[r²SCAN+U, with HSE06's ε∞] iron(II) oxide (No. 15): top of the phonon spectrum at Γ with the LO–TO correction applied = 601 cm⁻¹, largest principal refractive index = 2.25
[r2SCAN] rock-salt cobalt(II) oxide (No. 225): theoretical density = 6.58 g/cm³, energy above the convex hull of competing phases = 120 meV atom⁻¹, cohesive energy (E_coh) = 4.86 eV atom⁻¹ [measured: density = 6.45 g/cm³ (fcc), cohesive energy = 911.8 kJ/mol (298.15 K, atomisation enthalpy at 298 K)]
[HSE06] orthorhombic yttrium tungstate: volume per atom = 21 Å³/atom
[r²SCAN0] barium orthosilicate (No. 139): heat of formation = -2.9 eV atom⁻¹ [measured: Ba2SiO4 (Pnma): formation enthalpy = -2297 kJ/mol (298 K, calorimetry)]
[HSE06] Cd2SeS (P3m1): HSE06 BTE lattice thermal conductivity κ_L in the best-conducting direction at room temperature = 10.34 W m-1 K-1
[HSE06] Ta₄Cu₂O₁₁ (No. 15): net magnetic moment μ = 0.0 μB/atom
[r2SCAN] ordered Mg₀.₂₅Zn₀.₇₅O (No. 31): bulk modulus K = 143 GPa
[r²SCAN with the coupling to phonons] CuNb2CS2 (P3m1): electronic heat capacity coefficient calculated with r2SCAN, after any correction for spin-orbit interaction = 5.77 mJ/(mol K²)
[strained cells' stresses (r²SCAN)] AgCuCdSiSe4 (I-4): longitudinal elastic stiffness given to AMSET = 88 GPa
[r²SCAN, without spin-orbit coupling, over all directions] SnHfO₄ (No. 65): conduction-band effective mass = 0.37 m0
[Meep, on PBEsol] La₄SbTe₇ (No. 115), gap: HSE06, wavelength: 248, period: 100, width: 30, height: 150: 248 nm extinction ratio as a wire-grid polarizer = 32.1 dB, TM transmittance of the wire-grid polarizer at 248 nm = 47 %
[r2SCAN] alpha-aluminum fluoride (No. 167), (011̄2) facet: surface energy γ = 1.1 J m-2
[r²SCAN+DMFT at 600 K with a fixed double counting] AlGaFe₃ (No. 166): paramagnetic-state electron thermal conductivity at 600 K from dynamical mean-field theory = 9.8 W m-1 K-1
[r2SCAN] Hf2AuSb3 (P-4m2): shear modulus = 43 GPa, Young's modulus (Y) = 115 GPa
[r²SCAN+rVV10] Hf2AsTe2 (R-3m): heat of formation = -1.1 eV atom⁻¹
[r2SCAN] BiSc₂S (No. 166): r2SCAN superconducting gap anisotropy on the Fermi surface = 48 %, ξ_0 (clean limit, r2SCAN) = 323 nm, intrinsic London penetration depth calculated with r²SCAN = 67 nm, twice the first moment of the Eliashberg function α²F(ω) in r2SCAN = 221 meV², ω_log (r2SCAN) = 17.9 meV, defect-free depairing current density j_dp = 7.01 MA/cm²
[r2SCAN] Pd₅Ba (No. 191): r2SCAN London penetration depth λ_L in the clean limit, including any SOC correction = 55 nm, clean-limit coherence length (r2SCAN, with any SOC correction) = 3070 nm, electron–phonon coupling constant times mean square phonon energy = 55.6 meV², logarithmic moment ω_log of the Eliashberg spectral function at the r2SCAN level, after any spin-orbit correction = 9.5 meV
[r2SCAN] aluminum arsenate (No. 82): heat of formation = -2.2 eV atom⁻¹ [measured: AlAsO4 (P3121): formation enthalpy = -1431.1 kJ/mol (298.15 K)]
[r2SCAN] VCa₆O₈ (No. 225): shear modulus = 77 GPa, Young's modulus (Y) = 189 GPa
[r²SCAN+rVV10] Hg4In5Te (C2/m): theoretical density = 9.29 g/cm³, energy above the convex hull of competing phases = 23 meV atom⁻¹, cohesive energy (E_coh) = 1.96 eV atom⁻¹, DOS at the Fermi level = 0.41 per eV per atom
[r2SCAN] FeGe₃ (No. 2): theoretical density = 7.17 g/cm³, energy above the convex hull of competing phases = 277 meV atom⁻¹, cohesive energy (E_coh) = 3.82 eV atom⁻¹, DOS at the Fermi level = 0.24 per eV per atom
[r²SCAN+rVV10] Mg₃SeS₂ (No. 9): theoretical density = 2.54 g/cm³, energy above the convex hull of competing phases = 48 meV atom⁻¹, cohesive energy (E_coh) = 3.95 eV atom⁻¹
[r2SCAN] AlInZnS₄ (No. 82), (100) facet: VBM depth below vacuum = 6.6 eV
[HSE06, intrinsic part, bands filled at 300 K] CuSrP (No. 194): HSE06 SHC = 0 ħ/e S/cm, unconventional spin Hall conductivity (HSE06, spin polarisation along the spin flow) = 0 ħ/e S/cm
[r2SCAN] gallium vanadate (No. 13): volume per atom = 10 Å³/atom
[HSE06] Cu₃BiSe₄ (No. 121): volume per atom = 24 Å³/atom
[r²SCAN+rVV10] LaGaTe2 (P21/m), (001) surface: surface energy γ = 0.6 J m-2
[r²SCAN+rVV10] Tm2SnTe (I41/amd): mean free path above which phonons carry half of the heat at room temperature (Boltzmann transport, r²SCAN) = 42.9 nm, fractional four-phonon contribution to the inverse lifetime of heat-carrying phonons at room temperature from Boltzmann transport theory at the r2SCAN level = 11.0 %, κ_L enhancement of the isotopically pure crystal over natural abundance at room temperature in r2SCAN with van der Waals interactions = 1.36 %
[Boltzmann transport with scattering in proportion to the density of states (r²SCAN's bands fitted to HSE06's, with spin-orbit coupling)] Th2Se5 (Pbcn), temperature: 600, bands: hse06, doping: 19: Seebeck coefficient at 600 K and an electron concentration of 10¹⁹ cm⁻³ (scattering rate proportional to the DOS) = -412 uV/K, S (p = 10¹⁹ cm⁻³, T = 600 K, 1/τ ∝ DOS) = 485 uV/K
[Ziman's formula (on r²SCAN's electron-phonon coupling, with PBEsol's spin-orbit correction)] purple plague (AuAl₂): d ln ρ_e-ph/dT at room temperature (r2SCAN, SOC-corrected where applicable) = 0.391 % per K
[r2SCAN] MgCd2O3 (Cmcm): net magnetic moment μ = 0.0 μB/atom
[HSE06] ilmenite-type zinc metagermanate: volume per atom = 10 Å³/atom